Benchmark for Sr2Cu3Se2O2 (I4/mmm)

### Lattice constant c
| source | value | notes |
|---|---|---|
| r2SCAN | 19.11 Å | calculated |
| lab | 18.82 Å | powder neutron diffraction |

### Lattice constant a
| source | value | notes |
|---|---|---|
| r2SCAN | 3.97 Å | calculated |
| lab | 3.971 Å | powder neutron diffraction |